Task: estimate the PBEsol result for SnGe (tin germanide) (P63mc).
Answer: bulk modulus 53 GPa

In the lab, ZrGeO4 (I41/a) shows a bulk modulus of 238 GPa (high-pressure angle-dispersive powder X-ray diffraction).
Q: What does SevenNet-l3i5 (machine-learned potential) give for ZrGeO4 (zirconium germanate) (P21) (remark: doubtful)?
A: The bulk modulus is 180 GPa.

Q: What does SevenNet-l3i5 (machine-learned potential) give for GaScAl2O6 (gallium scandium aluminum oxide) (Imm2) (remark: doubtful: the cell is unstable against strain in DFT)?
A: The bulk modulus is 192 GPa.

Q: What does PET-OMat-S (machine-learned potential) give for WZrN2 (tungsten zirconium nitride) (P63/mmc)?
A: The bulk modulus is 294 GPa.

Task: estimate the MACE-MPA-0 (machine-learned potential) result for Ga3P2Sb (Imm2).
Answer: bulk modulus 68 GPa

Q: What does MACE-MPA-0 (machine-learned potential) give for intermetallic Ni3Cu3Sn2 (Pm)?
A: The bulk modulus is 131 GPa.

Q: What does PBE give for PbSrSn2O6 (lead strontium tin oxide) (Fm-3m)?
A: The bulk modulus is 147 GPa.

Q: What does PET-OMat-S (machine-learned potential) give for intermetallic Ti2V3Mo3 (Pmm2)?
A: The bulk modulus is 175 GPa.

Q: What does PET-OMAD-S+D3(BJ) (machine-learned potential) give for Bi2Sb2Se3STe2 (R3m)?
A: The bulk modulus is 46 GPa.

Q: What does PET-MAD-S 1.6 (machine-learned potential) give for Li8TiO6 (lithium titanium oxide) (P63cm)?
A: The bulk modulus is 81 GPa.

Task: estimate the EAM (force field) result for intermetallic NiMo3 (P2/m).
Answer: bulk modulus 187 GPa

Q: What does PBEsol give for ThOSe (P4/nmm)?
A: The bulk modulus is 131 GPa.

Task: estimate the PET-OMat-S (machine-learned potential) result for CoRu (P4/mmm).
Answer: bulk modulus 229 GPa

When ScN (Fm-3m) is measured, the bulk modulus is 221 GPa (powder, synchrotron XRD in a diamond anvil cell to 53.9 GPa).
Task: estimate the PBE result for rock-salt scandium nitride.
Answer: bulk modulus 200 GPa

Q: What does r²SCAN give for CsCl-type NiMn?
A: The bulk modulus is 151 GPa.

Q: What does LDA give for Si6GeSn5 (Cm)?
A: The bulk modulus is 58 GPa.